{"compound": "sodium iridium boride (NaIr2B2)", "space_group": "Fddd", "method": "DFT-r2SCAN", "average volume per atom [Å^3/atom]": 14.3}
{"compound": "KHClF", "space_group": "Ima2", "method": "DFT-r2SCAN", "average volume per atom [Å^3/atom]": 19.4}
{"compound": "intermetallic CaBe3Zn", "space_group": "I4mm", "method": "DFT-r2SCAN", "average volume per atom [Å^3/atom]": 14.7}
{"compound": "zinc gold bromide (ZnAu2Br4)", "space_group": "Ima2", "method": "r2SCAN+rVV10", "average volume per atom [Å^3/atom]": 28.7}
{"compound": "Sc2(CN2)3", "space_group": "P63/mcm", "method": "DFT-r2SCAN", "average volume per atom [Å^3/atom]": 13.9}
{"compound": "RbPb(CO3)F", "space_group": "P-6m2", "method": "DFT-r2SCAN", "average volume per atom [Å^3/atom]": 17.2}
{"compound": "potassium tin arsenide (KSnAs)", "space_group": "P63mc", "method": "DFT-r2SCAN", "average volume per atom [Å^3/atom]": 31.6, "experiment": "volume 31.13 Å³/atom (diffraction)"}
{"compound": "K3Sn3BiAs2", "space_group": "Cmc21", "method": "DFT-r2SCAN", "average volume per atom [Å^3/atom]": 33.9}
{"compound": "intermetallic Ru2Pd2Be3", "space_group": "I4/mmm", "method": "DFT-r2SCAN", "average volume per atom [Å^3/atom]": 11.3}
{"compound": "SrNF", "space_group": "C2/m", "method": "r2SCAN+rVV10", "average volume per atom [Å^3/atom]": 15.5}
{"compound": "La(BF4)F2", "space_group": "P21", "method": "r2SCAN+rVV10", "average volume per atom [Å^3/atom]": 12.8}
{"compound": "Zn4Ge3Mo3O16", "space_group": "Pmc21", "method": "DFT-r2SCAN", "average volume per atom [Å^3/atom]": 10.7}